PBE+U gives CuS (copper monosulfide) (P42/mmc) a mean density of states in a window of roughly ±0.2 eV centred on E_F of 0.371 states/eV per atom and a mean Fermi speed of 6.835 10⁵ m/s.

DFT-PBE gives NaC (sodium carbide) (I41/acd) ((001) biaxial strain, ε = +1.5%) an a-axis lattice constant of 6.883 Å, a lattice constant c of 12.52 Å, a calculated density of 1.567 g/cc, a ⟨d_NN⟩ of 1.949 Å, a minimum first-shell distance around C of 1.264 Å and a distance from C to its farthest first-shell neighbor of 1.264 Å. In experiments on unstrained NaC (I41/acd), the density is 1.575 g/cm³ (288 K). In experiments on unstrained NaC (I41/acd), a = 6.757, c = 12.701 Å (diffraction).

DFT-PBE gives WGeSi (I4mm) ((001) biaxial strain, ε = -0.75%) a minimum optical phonon frequency ω_min at the Γ point (imaginary modes negative) of 182.9 cm⁻¹.

PET-OMat-S (machine-learned potential) predicts that orthorhombic tridymite (SiO2) (C2221) has an average volume per atom of 15.6 Å³/atom. As measured, it has a volume of 15.08 Å³/atom (diffraction).

SevenNet-0 (machine-learned potential) gives Pb2ZrRuO6 (Pmm2) a minimum optical phonon frequency ω_min at the Γ point (imaginary modes negative) of -49.92 cm⁻¹.

PET-MAD-S 1.6 (machine-learned potential) gives In5PAs3Sb (Cm) (remark: without LO-TO splitting) a highest-frequency Γ mode without LO–TO splitting of 303 cm⁻¹.

DFT-PBEsol gives Ag3Ni (Pm-3m) an average volume per atom of 15.1 Å³/atom.

DFT-PBE gives HfNbSi2 (Pmmm) a mean density of states in a window of roughly ±0.2 eV centred on E_F of 0.536 states/eV per atom and a mean Fermi speed of 5.369 10⁵ m/s.

DFT-PBE predicts that ScBi2FeO6 (R3) ((0001) biaxial strain, ε = -0.5%) has a strain along the (0001) plane normal of 0.324 %.

DFT-PBE gives a sheet of GeTe an average two-dimensional elastic modulus E_2D of 37.50 N/m.

DFT-PBEsol gives Ga2AlN3 (P3m1) (+4.5% (0001) biaxial strain, out-of-plane dimension fixed) a minimum optical phonon frequency ω_min at the Γ point (imaginary modes negative) of 123.3 cm⁻¹.

DFT-PBEsol predicts that CuAlTi2O6 (R3) (-2.25% biaxial strain in the (0001) plane, other dimensions held) (remark: doubtful) has an electron band mass of 2.70 m_e.